DFT results

- PF5 (phosphorus pentafluoride) in P63/mmc: r2SCAN+D3(BJ) electron effective mass 0.69 electron masses
- anatase titanium dioxide in I41/amd: Buckingham (force field) (remark: without LO-TO splitting) highest zone-center phonon 825 cm⁻¹; vs observed: highest zone-centre phonon = 639 cm⁻¹ (anatase, powder, Raman)
- BaHfNi4Al6 in P6/mmm: revTPSS density of states within about 0.4 eV of the Fermi level 0.584 states/eV per atom
- InAuSe in Cmme: BLYP density of states within about 0.2 eV of the Fermi level 0.206 states/eV per atom
- CrNbCN in P4/mmm: MACE-MPA-0 (machine-learned potential) (remark: not the ground state) formation energy -0.45 eV per atom
- wurtzite AlN in P63mc: PET-OMat-S+D3(BJ) (machine-learned potential) volume 10.4 Å³ per atom; vs observed: volume = 10.43 Å³/atom (diffraction)
- CuAlCl4 (cuprous aluminum tetrachloride) in P2/m: optB88-vdW theoretical band gap 1.76 eV; vs observed: CuAlCl4 (P-42c): optical gap = 4.39 eV (powder, diffuse reflectance)
- GaS (gallium(II) sulfide) in R3m: r2SCAN+D4 volume 21.7 Å³ per atom; vs observed: GaS (P63/mmc): volume = 21.57 Å³/atom (diffraction)
- BaSnZr2O6 in Pmm2, -2.4% (010) biaxial strain: DFT-PBE longest distance from Sn to its first shell of neighbours 2.383 Å, strain normal to the (010) plane 1.810 %
- WTe2 (tungsten ditelluride), two-dimensional structure: DFT-PBE lowest optical phonon at the zone centre (negative if imaginary) 118.8 cm⁻¹
- GeSi4C4Sn in Imm2, +3% (001) biaxial strain: PET-OMat-S (machine-learned potential) energy relative to the unstrained cell 16.38 meV/atom, mean in-plane stress, positive in tension 6.530 GPa
- MnO2 (manganese dioxide) in P42nm: DFT-PBE volume 9.4 Å³ per atom; vs observed: MnO2 (P42/mnm): volume = 9.26 Å³/atom (diffraction)
- cubic BaTiO3 in Pm-3m, +4.5% uniaxial strain along [001], other dimensions held: WC electron effective mass 0.61 electron masses; vs observed: unstrained BaTiO3 (P4mm): electron mass = 6.5 m_e
- Ca2ZrMnBi4 in P-4m2: DFT-PBEsol magnetic moment 0.36 μB per atom
- ordered W0.75Mo0.25Se2 in Imm2, -1.5% (010) biaxial strain: GFN1-xTB (tight binding) hole mass (harmonic mean over directions) 1.171 m_e
- ordered Hf0.5Zr0.5O2 in Cmmm, +3% biaxial strain parallel to (001), zero out-of-plane strain: PET-OMat-S (machine-learned potential) energy relative to the unstrained cell 28.15 meV/atom, mean in-plane stress, positive in tension 10.74 GPa
- SnCuO2 in P4mm, at 3 gigapascals: PBE+D3(BJ) density of states within about 0.2 eV of the Fermi level 0.477 states/eV per atom, mean Fermi velocity 3.305 10⁵ m/s
- In4Al4P4Sb3As in R3m, +0.5% (0001) biaxial strain: PET-MAD-S 1.6 (machine-learned potential) (remark: without LO-TO splitting) highest zone-center phonon 413 cm⁻¹
- Ti2VC3 in I4/mmm: DFT-PBEsol volume 9.5 Å³ per atom
- GaAlO3 in R3c, at 10 gigapascals: DFT-PBEsol volume 8.7 Å³ per atom
- PbHgTe2 in R3m, +1.2% (0001) biaxial strain: r2SCAN+D3(BJ) electron effective mass 0.24 electron masses
- Cd6TeS2Se3 in C2: PET-OMAD-S (machine-learned potential) volume 27.8 Å³ per atom
- CrFeB8 in C2/m: PET-OMat-S (machine-learned potential) formation energy -0.21 eV per atom
- CoCu in P-6m2: SevenNet-l3i5 (machine-learned potential) bulk modulus 199 GPa